NpO2(IO3) (Pna21): calculated and measured properties

Volume. Calculations give 16.72 Å³/atom with r2SCAN. Experiment gives 16.25 Å³/atom (193 K, diffraction).